Computed values

Compound	Symmetry	Method	Remark	Volume [Å³/atom]	measured
AuTeI	P2₁/c, #14	revPBE	it relaxed far from the starting structure	51	volume 32.36 Å³/atom (diffraction)
C15 ScNi₂	-	DFT (PBEsol)	-	13	volume 13.72 Å³/atom (diffraction)
CaCu5-type lanthanum pentanickel	-	DFT (PBEsol)	-	14	volume 14.46 Å³/atom (diffraction)
α-Al2O3	R-3c	PBE0	-	8	volume 8.50 Å³/atom (diffraction)
arsenic triiodide (AsI₃)	R3̄, #148	revPBE	it relaxed far from the starting structure	95	volume 40.19 Å³/atom (diffraction)
marcasite-type FeSe2	Pnnm	r2SCAN+rVV10	-	16	volume 16.52 Å³/atom (198 K, diffraction)
D022 VNi₃	-	r2SCAN+D3	-	11	volume 11.14 Å³/atom (diffraction)
molybdenum pentafluoride (MoF₅)	C2/m, #12	BEEF-vdW	-	16	volume 14.65 Å³/atom (diffraction)
RbBiGeS₄	P2₁/c, #14	HSE06 hybrid DFT	-	29	volume 27.41 Å³/atom (153 K, diffraction)
CdI2-type VCl2	P-3m1	rev-vdW-DF2	-	20	-
pseudowollastonite-type strontium metasilicate	-	r2SCAN+rVV10	-	15	volume 14.92 Å³/atom (293 K, diffraction)
AlTi₄N₃ MAX phase	-	LAK	-	11	volume 11.33 Å³/atom (diffraction)
tetragonal TlInTe2	I4/mcm	HSE06 hybrid DFT	-	34	volume 32.38 Å³/atom (diffraction)
dhcp La	P63/mmc	BLYP	-	40	volume 37.42 Å³/atom (diffraction)
YLF (YLF)	-	rVV10	-	12	volume 11.93 Å³/atom (diffraction)
dysprosium copper germanide DyCuGe	P6₃mc, #186	DFT-LDA	-	18	-
gadolinium silver germanide GdAgGe	P6̄2m, #189	optB86b-vdW	-	21	volume 20.92 Å³/atom (diffraction)
Cu3PS4	Pmn21	vdW-DF3-opt2	-	17	volume 17.52 Å³/atom (diffraction)
delafossite palladium cobaltate	-	r2SCAN+U, at 300 K with vibrations	-	10	-
rhodochrosite (manganese carbonate)	-	r2SCAN+D4	-	10	volume 10.28 Å³/atom (diffraction)
cubic perovskite potassium manganese fluoride	-	r2SCAN0	-	14	volume 14.66 Å³/atom (190 K, diffraction)
ThOSe	P4/nmm	optB88-vdW	-	19	volume 19.10 Å³/atom (diffraction)
monoclinic strontium aluminate	-	revPBE	-	15	volume 13.71 Å³/atom (diffraction)
C15 LaRu₂	Fd3̄m, #227	SCAN	-	19	volume 19.05 Å³/atom (diffraction)
barium aluminum selenide BaAl₄Se₇	Pc, #7	HSE06 hybrid DFT	-	27	volume 25.32 Å³/atom (93 K, diffraction)
cadmium orthosilicate (Cd₂SiO₄)	Fddd, #70	LAK	-	13	-
barium tantalum selenide Ba₃Ta₂Se₉	P2₁/c, #14	r2SCAN0	-	29	volume 28.37 Å³/atom (273 K, diffraction)
LaAl intermetallic	Cmcm, #63	PET-MAD (a learned potential that was trained on r2SCAN), at its own relaxed structure and not DFT's	-	26	-
KAg₂SbS₃	P1̄, #2	MS2	-	25	volume 24.70 Å³/atom (293 K, diffraction)
cerium tritelluride (CeTe₃)	Cmcm, #63	vdW-DF-cx	-	30	CeTe3 (Ama2): volume 31.13 Å³/atom (diffraction)
Y2C electride	R-3m	vdW-DF2	-	24	volume 22.71 Å³/atom (diffraction)
Sr₂(VO)₃(SeO₃)₅	Pnma, #62	BLYP	-	16	volume 14.57 Å³/atom (293 K, diffraction)